First-principles data

When K2Lu4TaNbO12 in Cm is calculated with PBEsol, the relative permittivity εr (electronic contribution, averaged over directions) is 4.186 and the isotropically averaged refractive index n(λ → ∞) is 2.046.
We ran r2SCAN on Hf3TiO8 in C2/m (remark: without LO-TO splitting) and found that its ω_max(Γ) is 806 1/cm.
We ran HSE06 on WB2 in R-3m and found that its atomic volume is 9.1 Å3/atom. Experimentally, WB2 (P6/mmm) has a volume of 8.03 Å³/atom (diffraction).
We ran PBEsol on Ni2CuAl3 in P-3m1 and found that its min. optical phonon freq. at Γ (imag. as negative) is 121.3 1/cm.
When In2AlSb3 in C2221 is calculated with rSCAN (remark: doubtful: it includes the strain energy of another functional's geometry), the ΔHf is -0.25 eV per atom.
When Ba4GeP in P4/mmm (+5.4% shear strain between [110] and [001]) is calculated with HSE06, the min. optical phonon freq. at Γ (imag. as negative) is 31.56 1/cm.
When Sc2CuGa3 in P3m1 is calculated with HSE06, the density of states within about 0.2 eV of the Fermi energy is 0.164 states/eV per atom, the GH is 70.64 GPa, the VRH-averaged elastic modulus E is 168.4 GPa, the single-crystal elastic constant C11 is 193.4 GPa, the single-crystal elastic constant C12 is 63.01 GPa and the single-crystal elastic constant C13 is 40.90 GPa.
We ran PBEsol+DMFT on CrPdNi4 in F-43m (on the lattice of WPdNi4) and found that its maximum long-time d-shell magnetic moment in the paramagnetic phase is 4.052 Bohr magnetons and its maximum short-time (τ = 0) d-shell moment is 4.188 Bohr magnetons.